* La₃YO₆ [No. 8]: PBEsol static ε_r 25
* ordered Mg₀.₂₅Cd₀.₂₅Zn₀.₅Te [No. 160]: MACE-MPA-0 (machine-learned potential) (remark: without LO-TO splitting) highest Γ-point phonon frequency 255 cm^-1
* beta-Si3N4 [P63/m], -0.75% uniaxial strain along [11-20]: LDA volume per atom 10 Å3/atom; vs lab value: unstrained Si3N4 (P63/m): volume = 10.39 Å³/atom (200 K, diffraction)
* Ti₄WRu₃ [No. 139]: SevenNet-l3i5 (machine-learned potential) elastic modulus C44 59.97 GPa, Poisson's ratio from the Hill-averaged bulk and shear moduli 0.365, polycrystalline longitudinal sound velocity 5.704 km/s, aggregate shear-wave velocity V_S 2.633 km/s, Debye temperature from elastic wave velocities 358.6 K
* ordered AgAlS₀.₅Se₁.₅ [No. 5], uniaxially strained by +3.6% along [100], zero transverse strain: LDA calculated smallest direct gap 1.071 eV
* SnMoS₃Te [No. 156]: PBEsol density of electronic states g(E) within roughly 0.2 eV on either side of the Fermi level 0.153 states/eV per atom
* Cd₃Zn₃S₄Se₂ [No. 156]: WC volume per atom 23 Å3/atom
* SrCu2Se2 [I4/mmm]: r2SCAN calculated band gap 1.2 eV